As measured, Al2 O3 (R-3c) has a volume of 8.47 Å³/atom (300 K, diffraction). r²SCAN gives Al2 O3 (C2/c) a volume per atom of 11.6 Å³/atom.
r²SCAN+rVV10 gives Ba1 Cd1 I4 (I41/amd) a volume per atom of 49.0 Å³/atom.
r²SCAN gives Pr7Ni2Si5 (Pnma) a volume per atom of 24.6 Å³/atom.
r²SCAN+rVV10 gives Rh1 Se4 V1 (Pmn21) a volume per atom of 20.4 Å³/atom.
r²SCAN+rVV10 gives La3 Sb4 Y1 (Cmmm) a volume per atom of 33.5 Å³/atom.
r²SCAN gives As3 Br1 O6 Pb2 (P21/m) a volume per atom of 19.2 Å³/atom.
r²SCAN gives NaBaCuO2 (P2/c) a volume per atom of 16.8 Å³/atom.
r²SCAN predicts that Co1 Ga1 Rh2 Sc4 (R-3m) has a volume per atom of 17.0 Å³/atom.
r²SCAN gives Ti2Al (Pnma) a volume per atom of 16.6 Å³/atom.
In experiments on K1 Na1 O6 V2 (C2/c), the volume is 15.07 Å³/atom (296 K, diffraction). r²SCAN predicts that K1 Na1 O6 V2 (C2/c) has a volume per atom of 14.8 Å³/atom.
r²SCAN predicts that Ga5 Ru6 Zn1 (Cmmm) has a volume per atom of 13.5 Å³/atom.
r²SCAN+rVV10 predicts that Cl1 I1 In1 Rb1 (R3m) has a volume per atom of 38.8 Å³/atom.
r²SCAN predicts that Ce3 In1 Pd1 Pt2 Sn2 (Amm2) has a volume per atom of 23.2 Å³/atom.
r²SCAN predicts that Al1 Ga6 Sc1 (P4/mmm) has a volume per atom of 17.1 Å³/atom.
r²SCAN+rVV10 predicts that Ho2Se3 (Fddd) has a volume per atom of 27.8 Å³/atom.
r²SCAN gives Al4 La1 Sc3 (Pmma) a volume per atom of 21.4 Å³/atom.
r²SCAN predicts that S1 Sn1 Y2 (R3m) has a volume per atom of 24.9 Å³/atom.
r²SCAN+rVV10 predicts that C14H4N2O8Zn2 (P42/mnm) has a volume per atom of 16.5 Å³/atom.
r²SCAN+rVV10 predicts that Br1 In1 Se1 (C2/m) has a volume per atom of 30.9 Å³/atom.
r²SCAN predicts that Ru2 Sn1 Ta1 (I4/mmm) has a volume per atom of 16.1 Å³/atom.
r²SCAN gives Cr1 V2 W1 (Immm) a volume per atom of 13.4 Å³/atom.
When Ba1 Cu1 La1 Te3 (Pnma) is measured, the volume is 32.60 Å³/atom (diffraction). r²SCAN+rVV10 predicts that Ba1 Cu1 La1 Te3 (Cmcm) has a volume per atom of 33.1 Å³/atom.
r²SCAN gives Cu1 Ga1 Mn1 S4 (P4122) a volume per atom of 17.3 Å³/atom.
r²SCAN gives Ag2 Ir2 La5 (Cmce) a volume per atom of 27.9 Å³/atom.